First-principles data

TaW5N6 in C2/m, #12 / DFT (LDA) / DOS within ~0.4 eV of EF 0.379 states/eV per atom
ordered WSe1.5S0.5, 2D sheet, +4.8% equibiaxial in-plane strain / DFT-PBE (remark: doubtful) / ionization energy 5.01 eV
Sr3Sc3In2C2 in P-4m2, #115 / rSCAN (remark: doubtful: it includes the strain energy of another functional's geometry) / formation energy from the elements -0.19 eV/atom
InAlO3 in Cm, #8 / SevenNet-l3i5 (machine-learned potential) (remark: without LO-TO splitting) / highest optical phonon frequency at Γ 755 cm⁻¹
rutile stannic oxide in P42/mnm, #136 / rigid-ion Morse (force field) / average volume per atom 12.0 A^3/atom [measured: volume = 11.91 Å³/atom (diffraction)]
MnFePt2 in I-4m2 / DFT-PBEsol (remark: not the ground state) / average volume per atom 13.9 A^3/atom
Sr5Si3 in I4/mcm, #140, biaxial ε∥ = +1%, (001) plane / DFT-PBEsol / strain along the (001) plane normal -0.879 %
Ga4Te3Se in P-6m2 / PET-MAD-S 1.6+D3(BJ) (machine-learned potential) / bulk elastic modulus 28 GPa
lithium iron(III) diphosphate (LiFeP2O7) in P21, #4 / DFT-PBEsol / net spin moment 0.45 μ_B/atom
cubic LaAlO3 in Pm-3m, +2% biaxial strain in the (001) plane, other dimensions held / revPBE+D3(BJ) (remark: without LO-TO splitting) / highest optical phonon frequency at Γ 672 cm⁻¹
PbZnTe2 in P3m1, #156 / rev-vdW-DF2 / formation energy from the elements -0.27 eV/atom
NaInTe2 in I4/mcm, #140 / DFT-PBE / conduction-band effective mass 0.22 mₑ
CsLiH4SO5 in Cm, #8, biaxial ε∥ = -3%, (001) plane / DFT-PBE / calculated electronic band gap 4.75 eV
CsCu3HfSe4 in P-43m, #215, cell parameters taken from RbCu3HfSe4 / DFT-PBEsol / calculated lowest direct bandgap 1.361 eV
3C-carborundum, strained +1.2% in shear between [001] and [110] / DFT-PBE (remark: doubtful) / conduction-band effective mass 0.29 mₑ [measured: unstrained SiC (zincblende, F-43m): electron mass = 0.31 m_e]
TlBi2 in P6/mmm, #191 / PW91 / average volume per atom 33.4 A^3/atom
ScGa3O6 in Cm, #8 / DFT-PBEsol / cell parameter a 11.13 angstrom / b lattice parameter 3.049 angstrom / c-axis lattice parameter 6.459 angstrom / density 5.510 g/cm3 / average nearest-neighbor distance 1.921 angstrom / β angle of the conventional unit cell 105.8 °
NbWTi2O8 in Cm / DFT (r2SCAN) / formation energy from the elements -2.85 eV/atom
WPI, 2D sheet, cell parameters taken from WPBr / DFT-PBEsol / average nearest-neighbor distance 2.544 angstrom / separation of the outermost nuclei along the surface normal 3.630 angstrom / mean distance d_avg of the 3 nearest atoms from the I site 2.754 angstrom
B-Nb2O5 in C2/c, +0.8% uniaxial strain along [010] / DFT (r2SCAN) / average volume per atom 12.1 A^3/atom [measured: unstrained Nb2O5 (C2/c): volume = 11.91 Å³/atom (diffraction)]
hafnium orthosilicate (HfSiO4) in P21, #4 / DFT-PBE / density 3.515 g/cm3 / average nearest-neighbor distance 1.731 angstrom / cell parameter a 7.992 angstrom / b lattice parameter 8.006 angstrom / c-axis lattice parameter 7.993 angstrom / β angle of the conventional unit cell 90.46 ° [measured: HfSiO4 (hafnon, zircon type, I41/amd): density = 7 g/cm³]
ordered Sn0.5Ge0.5Te in Cm, #8, biaxial ε∥ = +2.25%, (001) plane / DFT-PBE / average volume per atom 31.9 A^3/atom
ordered Hf0.5Zr0.5C in P4/mmm, #123 / revPBE / calculated electronic band gap 0.00 eV
HfGeSi2O8 in I-4m2, #119, cell parameters taken from HfZrSi2O8 / DFT-PBE / calculated electronic band gap 0.85 eV
ordered Cd0.5Zn0.5O in Pmc21, #26, biaxial ε∥ = +0.75%, (010) plane / DFT-PBEsol / cell parameter a 3.405 angstrom / b lattice parameter 5.932 angstrom / c-axis lattice parameter 5.532 angstrom / density 6.234 g/cm3 / average nearest-neighbor distance 2.029 angstrom / minimum first-shell distance around Cd 2.186 angstrom
MgCu2S2 in P-4m2 / hybrid DFT (HSE06) / calculated lowest direct bandgap 1.406 eV
ordered Sc0.5In0.5N in P4/nmm, #129 / DFT-PBE (remark: doubtful) / εs 54.7
Sn5MgO6 in P4mm, #99 / PBE+D3(BJ) / reciprocal of the direction-averaged inverse hole effective mass 1.402 mₑ
BiTaTe2Se2 in P3m1 / PBE+D3(BJ) / calculated electronic band gap 0.00 eV
SiPCl in P1, -1.6% uniaxial strain along [001] / PBE+D3(BJ) (remark: doubtful: it relaxed to a cell whose proportions differ from the given one's by over 8%) / average volume per atom 25.2 A^3/atom
Na2RuO3 in C2/m, #12 / DFT-PBE / average volume per atom 11.6 A^3/atom [measured: Na2RuO3 (C2/c): volume = 11.30 Å³/atom (diffraction)]
CoMoS2Se2, 2D sheet, in-plane uniaxial ε = -3%, ⊥ shortest lattice translation / DFT-PBE / work function φ 4.89 eV